Calculated properties

Fe3AuZn2 in P-3m1 by SevenNet-l3i5 (machine-learned potential) → average volume per atom 13.7 Å³ per atom
BaMgSeTe in R3m by PBE → average volume per atom 31.6 Å³ per atom
Sn2ZnO3 (tin zinc oxide) in C2/m, +1% biaxial strain in the (001) plane by r2SCAN → average volume per atom 16.5 Å³ per atom
Ti2NP in R-3m by PET-OMat-S (machine-learned potential) → average volume per atom 12.4 Å³ per atom
GaB3N3Sb in Pmm2, at 2 GPa by rev-vdW-DF2 → average volume per atom 12.3 Å³ per atom
Pb2ZrSnO6 (lead zirconium tin oxide) in Amm2 by MACE-MPA-0 (machine-learned potential) → average volume per atom 14.7 Å³ per atom
intermetallic Nb2CuAl in Pmmm, +2% biaxial strain in the (001) plane by WC → average volume per atom 15.8 Å³ per atom
BaSrHf2O6 (barium strontium hafnium oxide) in Pmm2, at 3 GPa by PET-OMat-S (machine-learned potential) → average volume per atom 14.2 Å³ per atom
intermetallic NaMgNdHg in F-43m, +2% uniaxial strain along [001] by PBEsol (remark: not the ground state) → average volume per atom 26.2 Å³ per atom
intermetallic Mn3Fe2Ni in Pmm2 by MEAM (force field) → average volume per atom 12.0 Å³ per atom
Li3Co2VO6 (lithium cobalt vanadium oxide) in C2/m by MACE-MPA-0 (machine-learned potential) → average volume per atom 9.0 Å³ per atom
Si3As4 in P31c by PET-MAD-S 1.6 (machine-learned potential) → average volume per atom 23.3 Å³ per atom
ferrous oxide (FeO) in Fm-3m by PET-OMat-S (machine-learned potential) → average volume per atom 10.6 Å³ per atom [lab value: volume = 10.12 Å³/atom (298 K, diffraction)]
intermetallic Na6ZnSn2 in C2/m by optB88-vdW → average volume per atom 28.2 Å³ per atom [lab value: volume = 28.26 Å³/atom (293 K, diffraction)]
ReMoSe4 in P-6m2 by optB88-vdW → average volume per atom 21.3 Å³ per atom
titanium tetrabromide (TiBr4) in C2/c by PET-MAD-S 1.6+D3(BJ) (machine-learned potential) → average volume per atom 29.5 Å³ per atom [lab value: TiBr4 (Pa-3): volume = 35.67 Å³/atom (diffraction)]